K₂MgZr₂S₆ (No. 12) | r2SCAN+rVV10 | hole mass (along b): 0.51 m_e | hole mass (along a): 0.59 m_e | hole mass (normal to the ab plane): 20 m_e
Sr₄N₂HI (No. 166) | r2SCAN | distance to the next valence band: 0.00 eV
Rb₃Y₂ScTe₆ (No. 12) | r2SCAN+rVV10 shifted to the HSE06 gap | refractive index at long wavelengths: 2.47 | electronic permittivity: 6.09 | refractive index at 589 nm: 2.76 | birefringence at long wavelengths: 0.158 | birefringence at 589 nm: 0.290 | onset of direct absorption at 1 per μm: 2.67 eV
AgZn₂MnS₄ (No. 121) | r2SCAN | shear modulus: 18.1 GPa | Young's modulus: 50.0 GPa | Poisson ratio: 0.38 | density: 4.26 g/cm³ | hydrostatic bulk modulus: 69.7 GPa | universal anisotropy index: 1.9
C₉H₆CoN₆O₂ (No. 12) | r2SCAN+rVV10 | site moments (Co): 2.51 μB | site moments (O): 0.04 μB
LaRh₆GeAs₃ (No. 187) | r2SCAN | quadrupole coupling size (Ge): 2.76 MHz | highest NQR line (Ge): 0.461 MHz | field gradient Vzz (As): 4.91 ×10²¹ V/m² | field gradient's asymmetry (As): 0.59 | quadrupole coupling size (As): 36.9 MHz | highest NQR line (As): 19.5 MHz
Nb₅C₂ (No. 15) | r2SCAN | mean Bader basin volume (Nb): 16.1 Å³ | mean Bader basin volume (C): 11.5 Å³
Ra4SbBr4 (C2/m) | r2SCAN+rVV10 | field gradient Vzz (Sb): 3.68 ×10²¹ V/m² | field gradient's asymmetry (Sb): 0.98 | quadrupole coupling size (Sb): 48.4 MHz | highest NQR line (Sb): 12.8 MHz
CaBeOsO₅ (No. 15) | r2SCAN | net moment: 0.00 μB per atom
Ca2Rh2Sn (Immm) | r2SCAN | field gradient Vzz (Ca): -2.73 ×10²¹ V/m² | field gradient's asymmetry (Ca): 0.46 | quadrupole coupling size (Ca): 2.69 MHz | highest NQR line (Ca): 0.564 MHz | field gradient Vzz (Rh): -9.48 ×10²¹ V/m² | field gradient's asymmetry (Rh): 0.24
TaPd₆Cu (No. 123) | r2SCAN | calculated band gap with spin-orbit coupling: 0.00 eV
Mg2Au3 (I4/mmm) | r2SCAN | mean Bader basin volume (Mg): 5.6 Å³ | mean Bader basin volume (Au): 25.4 Å³
Na₃LiCuTeO₆ (No. 5) | r2SCAN shifted to the HSE06 gap | refractive index at 589 nm (along c): 1.70 | refractive index at 589 nm (perpendicular to the bc plane): 1.76 | refractive index at 589 nm (along b): 1.82
NiGeSe3 (C2/m) | r2SCAN+rVV10 shifted to the HSE06 gap | calculated onset above band gap: 0.08 eV | onset of direct absorption at 10 per μm: 2.14 eV | direct absorption at 589 nm: 6.1 per μm | efficiency of an ideal solar cell 0.5 μm thick by direct absorption: 24.5 %
La₂Pd₆BAs (No. 166) | r2SCAN | states at the Fermi level: 0.30 per eV per atom
BaRh₂Ge₂ (No. 70) | HSE06 | calculated band gap: 0.00 eV
Hf₃AlN (No. 63) | r2SCAN | mean Bader basin volume (Hf): 16.2 Å³ | mean Bader basin volume (Al): 22.7 Å³ | mean Bader basin volume (N): 11.9 Å³
C₁₇H₁₅BrO₂S (No. 2) | r2SCAN+rVV10 | distance to the next valence band: 0.00 eV
Rb₂GaNpCl₆ (No. 2) | r2SCAN+rVV10 | nearest neighbours (Np–Cl): 2.72 Å | nearest neighbours (Ga–Cl): 2.91 Å | nearest neighbours (Rb–Cl): 3.29 Å
Co₄RhIr₃ (No. 12) | r2SCAN | plasma frequency: 4.30 eV | rms Fermi velocity: 2.89 ×10⁵ m/s | resistivity times mean free path: 8.46 ×10⁻¹⁶ Ω m² | lowest plasma frequency: 2.48 eV | highest plasma frequency: 5.50 eV | resistivity times mean free path along best axis: 5.51 ×10⁻¹⁶ Ω m²
La₈O₈Te₃Se (No. 123) | r2SCAN | mean electron mass: 1.00 electron masses
YAlSi (No. 187) | r2SCAN | absorption of a small sphere in water (400 to 700 nm): 15 μm²/μm³ | absorption of a small sphere in water (700 to 1350 nm): 4.4 μm²/μm³
BaAg(CO3)2 (C2/c) | r2SCAN | nearest neighbours (C–O): 1.26 Å | nearest neighbours (Ag–O): 2.18 Å | nearest neighbours (Ba–O): 2.71 Å
CrMoO₄ (No. 65) | GW (G0W0@HSE06) | calculated least direct gap: 1.32 eV | calculated band gap with spin-orbit coupling: 1.09 eV | distance between the two spins' valence tops: 1.58 eV | distance between the two spins' conduction bottoms: 0.87 eV | quasiparticle weight at valence top: 0.77 | quasiparticle weight at conduction bottom: 0.77
KAgO₂ (No. 47) | r2SCAN | electron mass (along a): 0.54 m_e | electron mass (along c): 0.72 m_e | electron mass (along b): 4.0 m_e
Na₂CeSnCl₈ (No. 10) | r2SCAN+rVV10 | nearest neighbours (Sn–Cl): 2.59 Å | nearest neighbours (Ce–Cl): 2.67 Å | nearest neighbours (Na–Cl): 2.74 Å
TiTaCo₂ (No. 123) | r2SCAN | site moments (Ti): -0.17 μB | site moments (Ta): 0.16 μB | site moments (Co): 1.54 μB
Mn₃PaO₆ (No. 1) | r2SCAN+U | mean electron mass: 4.80 electron masses
ErAgW2O8 (C2/m) | r2SCAN | volume: 12.5 Å³ per atom [measured: volume = 12.60 Å³/atom (diffraction)]
BaSrAuAl (No. 160) | r2SCAN+rVV10 | colour CIELAB (L*): 81 | colour CIELAB (a*): 0.00 | colour CIELAB (b*): 2 | colour CIELAB (C*): 3
Ba₂Pt₃CuSn₄ (No. 115) | r2SCAN | unscreened plasma energy of free electrons: 4.20 eV | least unscreened plasma energy over polarisations: 3.33 eV | lowest plasmon: 11.73 eV | plasmonic quality −ε1/ε2 at 633 nm: 0.52 | sunlight absorbed by an opaque piece: 40 % | daylight through a 10 nm film: 35 %
K₃FeTa₂O₉ (No. 164) | HSE06 | sizes of the largest moments within atomic spheres (Fe): 4.07 μB | sizes of the largest moments within atomic spheres (O): 0.38 μB